| compound | space group | theory | remark | ΔHf [eV/atom] | expt. |
|---|---|---|---|---|---|
| monoclinic BaSrCuO₃ | C2/m | MACE-MPA-0 (machine-learned potential) | - | -2.13 | - |
| AuCu3-type lanthanum tristannide | - | revPBE | doubtful: it includes the strain energy of another functional's geometry | -0.51 | formation enthalpy -243 kJ/mol (give or take 0.021, by direct calorimetry) |